[HISS] Mn4Co3Ni (P4/mmm) (remark: doubtful): volume = 14.6 Å³ per atom
[optB88-vdW] Hf4PtRh (P4/mmm): density of states within about 0.2 eV of the Fermi level = 0.690 states/eV per atom
[r2SCAN+SOC] tetragonal Na-Au-Zn-Sn compound NaAuZn2Sn (#107), constrained to the SrAuZn2Sn lattice: density of states within about 0.2 eV of the Fermi level = 0.369 states/eV per atom
[r2SCAN+rVV10] ottemannite ditin trisulfide, -1.5% biaxial strain parallel to (001), zero out-of-plane strain: mean distance to the nearest neighbour = 2.554 Å, shortest distance from Sn to its first shell of neighbours = 2.507 Å, longest distance from Sn to its first shell of neighbours = 3.362 Å
[PBEsol] LiGaSe2 (I-42d): hole mass (harmonic mean over directions) = 0.430 m_e, shear modulus (Hill average) = 17.07 GPa, Young's modulus (Hill average) = 44.63 GPa, elastic constant C11 = 54.11 GPa, elastic constant C12 = 25.57 GPa
[rev-vdW-DF2] tetragonal magnesium monosulfide (#129): volume = 20.4 Å³ per atom; vs experimental value: MgS (Fm-3m): volume = 17.61 Å³/atom (diffraction)
[HSE06] tetragonal beryllium mercury selenide (BeHg4Se5) (#82) (remark: without LO-TO splitting): highest zone-center phonon = 442 cm⁻¹
[LDA] orthorhombic ZnCdHg2SeTe3 (#25): computed band gap = 0.00 eV